{"compound": "WAsO5", "space_group": "#62", "method": "GGA-PBE", "computed E_gap [eV]": 0.0}
{"compound": "HfSiC2", "space_group": "P3m1", "system": "P3m1 order with 38% unlike pairs", "method": "GGA-PBE", "computed E_gap [eV]": 0.7}
{"compound": "ordered Na0.5Li0.5S", "space_group": "#194", "system": "+1.6% uniaxial strain along [1-100], other dimensions held", "method": "PBE0@PBE", "computed E_gap [eV]": 2.7}
{"compound": "Pb4Te3Se", "space_group": "Pm-3m", "method": "GGA-PBEsol", "computed E_gap [eV]": 0.0}
{"compound": "ordered Sn0.5Si0.25Ge0.25O2", "space_group": "#82", "method": "GGA-PBE", "computed E_gap [eV]": 1.5}
{"compound": "wurtzite ZnS", "expt.": "band gap = 3.91 eV (2H, 2 K, gap at Gamma)", "method": "HSE06@PBE", "computed E_gap [eV]": 3.2}
{"compound": "CdSnGe2O7", "space_group": "C2", "system": "-0.8% biaxial strain in the (001) plane", "method": "HSE06@PBE", "computed E_gap [eV]": 3.7}
{"compound": "Mg2AsI", "space_group": "#160", "system": "+1.5% biaxial strain in the (0001) plane", "method": "GGA-PBEsol", "computed E_gap [eV]": 0.6}
{"compound": "Cd2AsI", "space_group": "#160", "method": "HSE", "computed E_gap [eV]": 0.5}
{"compound": "1T-HfSe2", "expt.": "band gap = 1.22 eV (CdI2-type layered hexagonal, single crystal, 300 K, optical absorption)", "method": "LDA (VWN)", "computed E_gap [eV]": 0.1}
{"compound": "ordered In0.5Ga0.5P0.5As0.5", "space_group": "#160", "method": "GGA-PBE", "remark": "doubtful: the gap is so narrow that the bands may be crossed or inverted", "computed E_gap [eV]": 0.1}
{"compound": "Te-I", "system": "-4.5% uniaxial strain along [1-100]", "expt.": "unstrained Te (P3121): band gap = 0.34 eV (300 K)", "method": "PBEsol+D4", "computed E_gap [eV]": 0.0}